Computed values

Crystal	Space group	Case	Functional	Remark	Result	experiment
lutetium tin carbide (Lu3SnC)	Pm-3m, cubic	-	r2SCAN	-	electron-phonon mass enhancement parameter λ 0.276; electronic mean free path ℓ at 300 K 7.237 nm	-
rhombohedral KNbO3	R3m	+0.5% uniaxial strain along [1-100]	AM05	doubtful: the cells may differ in a second way, such as a distortion that only some of them made, so their differences needn't come from the stated change	E_strained − E_unstrained 0.003 meV per atom; applied uniaxial stress (σ > 0 for tension) 0.136 GPa	-
Y2ScAg	P4mm	-	PBEsol	-	atomic volume 25.3 Å3/atom	-
Sr-Ca-Pt-Ga compound SrCaPt2Ga	Imm2, orthorhombic	-1.5% biaxial strain in the (010) plane, other dimensions held	HSEsol	-	electronic DOS in a window of about ±0.2 eV centered on the Fermi energy 0.274 states/eV per atom; E_strained − E_unstrained 5.954 meV per atom; mean biaxial stress (tension positive) -2.994 GPa	-
Ta-Cu-In compound TaCu2In	Fm-3m, cubic	-	OFR2	-	formation energy 0.18 eV per atom	-
ordered InP0.5As0.25Sb0.25	P3m1, trigonal	-	r2SCAN	-	formation energy -0.30 eV per atom	-
Ca-La-Ir compound CaLaIr	I4mm, tetragonal	on the lattice of CaLaNi	r2SCAN	doubtful: two programs disagree under PBEsol	intraband plasma frequency ωp (E ∥ c) 1.679 eV; c-axis resistivity–mean free path product 69.75 10⁻¹⁶ Ω m²	-
ZrCuAl2	Cmcm	-	PET-OMat-S (machine-learned potential)	-	formation energy -0.41 eV per atom	-
Ba4Se3Te	I4/mmm	-	PET-MAD-S 1.6+D3(BJ) (machine-learned potential)	without LO-TO splitting	highest Γ-point phonon frequency 137 1/cm	-
Li2InAlSe3S	P1	-	MACE-MPA-0 (machine-learned potential)	-	K0 34 GPa	-
yttrium scandium indium nitride (YSc2InN4)	P4/mmm, tetragonal	+1% biaxial strain in the (001) plane	MACE-MPA-0 (machine-learned potential)	-	atomic volume 12.9 Å3/atom	-
ordered In0.75Ga0.25Bi	P-43m, cubic	-	r2SCAN	-	lowest zone-centre optic mode frequency (negative when imaginary) 23.37 1/cm	-
Cd2Zn4S3Te3	P3m1, trigonal	-	PBEsol	-	arithmetic mean of the Voigt and Reuss shear moduli 20.16 GPa; VRH Young's modulus 53.91 GPa; elastic stiffness coefficient c11 82.34 GPa; elastic stiffness coefficient c12 41.84 GPa; elastic stiffness coefficient c13 36.04 GPa; elastic stiffness coefficient c33 103.9 GPa	-
AuHg2GaTe4	I-42m	-	MACE-MPA-0 (machine-learned potential)	-	atomic volume 34.2 Å3/atom	-
HfSn3SSe7	P3m1, trigonal	+2.4% biaxial strain in the (0001) plane	rVV10	-	lowest zone-centre optic mode frequency (negative when imaginary) 15.04 1/cm	-
ordered HgSn0.5Ge0.5As1.5P0.5	P1, triclinic	-	HSE06	-	formation energy -0.04 eV per atom	-
La-Mg-In compound LaMg6In2	P4/mmm, tetragonal	-	PBEsol	-	density ρ 3.880 g/cm³; average nearest-neighbor distance 2.967 angstrom; lattice constant a 4.598 angstrom; cell parameter along the c axis 10.41 angstrom; mean distance between the lanthanum site and the 16 closest atoms 3.675 angstrom	-
Nb-W-Mo compound NbW2Mo	Fm-3m, cubic	-	r²SCAN-L	-	atomic volume 16.4 Å3/atom	-
W-Fe compound W3Fe	R-3m, rhombohedral	-	PET-OMat-S (machine-learned potential)	-	K0 241 GPa	-
SrMg2AsP	P3m1, trigonal	3 + 3 superlattice	PET-MAD-S 1.6 (machine-learned potential)	-	atomic volume 24.1 Å3/atom	-
ZrTa5	Cmmm	-	vdW-DF3-opt2	-	calculated band-gap energy 0.00 eV	-
Ba2Sr2P2O	I4/mmm, tetragonal	-1% biaxial strain in the (001) plane	GW (G₀W₀@r²SCAN)	-	calculated minimum direct energy gap 1.456 eV	-
HgZn8	I4/mmm	-	MACE-MPA-0 (machine-learned potential)	without LO-TO splitting	highest Γ-point phonon frequency 139 1/cm	-
Ca-Mg-Pb compound CaMgPb	Pnma, orthorhombic	-	r2SCAN	-	electronic DOS in a window of about ±0.4 eV centered on the Fermi energy 0.142 states/eV per atom; arithmetic mean of the Voigt and Reuss shear moduli 31.34 GPa; VRH Young's modulus 74.93 GPa; νH 0.196; vL (polycrystal) 3.907 km s⁻¹; polycrystalline transverse sound velocity 2.404 km s⁻¹	-
AgHg2GaSe2S2	Cm, monoclinic	-	HISS	-	atomic volume 25.4 Å3/atom	-
TaMoCN	P-3m1, trigonal	-	r2SCAN	-	room-temperature resistivity 35.9 μΩ·cm	-
Mg-Mo-Pd compound MgMoPd6	P4/mmm, tetragonal	-	SG4	-	electronic DOS in a window of about ±0.2 eV centered on the Fermi energy 0.507 states/eV per atom	-
calcium hexafluorotitanate (CaTiF6)	Fm-3m, cubic	+2% uniaxial strain along [110], other dimensions held	LDA	-	E_strained − E_unstrained 1.543 meV per atom; applied uniaxial stress (σ > 0 for tension) 2.101 GPa	-
magnesium zinc cadmium telluride (MgZnCd5Te7)	Cm, monoclinic	-	LDA	doubtful: it includes the strain energy of another functional's geometry	formation energy -0.42 eV per atom	-
BaNb2O6	C2/m	-	LDA	-	atomic volume 15.0 Å3/atom	BaNb2O6 (P21/c): volume 13.86 Å³/atom (diffraction)
lanthanum copper germanide (La2CuGe)	Fm-3m, cubic	-	AM05	-	atomic volume 24.4 Å3/atom	-
lanthanum cobalt nickel arsenide (LaCoNiAs2)	I-4m2, tetragonal	-	MACE-MPA-0 (machine-learned potential)	-	arithmetic mean of the Voigt and Reuss shear moduli 44.84 GPa; VRH Young's modulus 117.1 GPa; elastic stiffness coefficient c11 199.8 GPa; elastic stiffness coefficient c12 57.56 GPa; elastic stiffness coefficient c13 79.86 GPa; elastic stiffness coefficient c33 105.4 GPa	-